Crystal; Space group; Case; lab value; Theory; Remark; Result
Ti4CdAg; P4/mmm; -; -; DFT (r2SCAN); -; "ab-plane electron-phonon resistivity at 300 K 55.72 μΩ cm; phonon-induced electrical resistivity in the c direction at 300 K 33.65 μΩ cm; λ 0.364; conduction-electron mean free path at 300 K 5.357 nm"
GaTaO4; F-43m; -; -; hybrid DFT (HSE06); without LO-TO splitting; ω_max(Γ) 1069 cm⁻¹
Ag2MgSiTe4; I-42m; -; -; r2SCAN+rVV10; -; heat of formation -0.29 eV per atom
Zr2TiS3H3I3; Cm; lattice fixed to that of Zr2TiS3H3Br3; -; r2SCAN+D3(BJ); -; "nearest-neighbor distance averaged over all atoms 2.295 Å; mean distance between the iodine site and the 6 closest atoms 2.856 Å"
SiF4; I-43m; at 4 GPa; -; r2SCAN+D3(BJ); -; minimum optical phonon frequency ω_min at the Γ point (imaginary modes negative) 191.1 cm⁻¹
Ga2Se2Te; R3m; -; -; EV93; -; density of states within about 0.2 eV of the Fermi energy 0.259 states/eV per atom
In4AlN5; Imm2; -; -; DFT (r2SCAN); -; volume 14.4 Å^3/atom
In; Pm-3n; -; -; PBEsol+D3(BJ); -; density of states within about 0.2 eV of the Fermi energy 0.440 states/eV per atom
Sr3YSi4; Cm; -; -; DFT-LDA; -; volume 24.4 Å^3/atom
ZnNbF6; P312; biaxial ε∥ = +2.4%, (0001) plane; -; DFT (PBEsol); -; minimum optical phonon frequency ω_min at the Γ point (imaginary modes negative) 109.8 cm⁻¹
Cs2MgC2O6; R-3m; -; -; PBEsol0; doubtful: it relaxed to a cell whose proportions differ from the given one's by over 8%; volume 15.3 Å^3/atom
MgFe2SiP; I4mm; on the lattice of CdFe2SiP; -; DFT (r2SCAN); -; density of states within about 0.2 eV of the Fermi energy 0.695 states/eV per atom
Ge5C3; R3m; lattice fixed to that of Si5C3; -; DFT (r2SCAN); -; calculated Eg 0.00 eV
BaAg3Ga; I4mm; -; -; optB86b-vdW; -; density of states within about 0.2 eV of the Fermi energy 0.499 states/eV per atom
K2TlVSe4; I-42m; -; -; DFT (r2SCAN); -; static dielectric constant κ 13.4
Cd2Be2S3Se; Amm2; -; -; PET-OMAD-S (machine-learned potential); -; volume 19.6 Å^3/atom
Sr3Ag2Cd2P4; P-3m1; -; -; DFT (PBEsol); -; "G_Hill 38.42 GPa; E_VRH 95.63 GPa; second-order elastic constant C11 135.4 GPa; second-order elastic constant C12 46.38 GPa; second-order elastic constant C13 32.23 GPa; second-order elastic constant C33 86.81 GPa"
Ba2SrCdS4; Cmmm; -; -; mTASK; -; me* 0.40 m_0
AgZnAlSe3; P1; -; -; DFT (r2SCAN); -; volume 24.0 Å^3/atom
B2 RhGa; Pm-3m; -; -; r2SCAN+SOC; -; density of states within about 0.2 eV of the Fermi energy 0.381 states/eV per atom
Pt3Zn; Cmmm; -; Pt3Zn (Pm-3m): volume = 14.75 Å³/atom (diffraction); r2SCAN+SOC; -; volume 14.8 Å^3/atom
Zn3S2Te; I-4m2; -; -; r2SCAN-L; doubtful; direction-averaged hole mass mh (harmonic mean) 0.333 m_0
Cs2LiAlCl6; Fm-3m; -; -; DFT (r2SCAN); without LO-TO splitting; ω_max(Γ) 329 cm⁻¹
CoPt4Ni; P4/mmm; +1.5% [100] uniaxial strain; -; PBEsol+DMFT; -; calculated Eg 0.00 eV
Rh2Cu3; R-3m; -; -; DFT (PBEsol); -; compression modulus 182 GPa
4H-SiC; -; biaxial ε∥ = +0.5%, (10-10) plane; unstrained SiC (R3m): volume = 10.33 Å³/atom (diffraction); DFT (PBEsol); -; volume 10.5 Å^3/atom
Ga2GeS; I-42d; P = 4 GPa; -; DFT (PBEsol); without LO-TO splitting; ω_max(Γ) 308 cm⁻¹
ScYN2; Pmm2; -; -; DFT (PBEsol); doubtful; minimum optical phonon frequency ω_min at the Γ point (imaginary modes negative) 78.97 cm⁻¹
Sr2SSe; R3m; -; -; DFT (r2SCAN); -; heat of formation -2.32 eV per atom
Ag4Al3; Immm; +1% biaxial strain in the (001) plane; -; PET-MAD-S 1.6 (machine-learned potential); -; minimum optical phonon frequency ω_min at the Γ point (imaginary modes negative) 42.39 cm⁻¹
GaAlB2N4; R3m; -; -; DD-r2SCANH; -; calculated Eg 4.67 eV
In3AlAs2Sb2; P3m1; -; -; DFT (r2SCAN); -; "unit-cell parameter a 4.389 Å; c-axis length 14.52 Å; calculated density 5.246 g cm⁻³; nearest-neighbor distance averaged over all atoms 2.648 Å"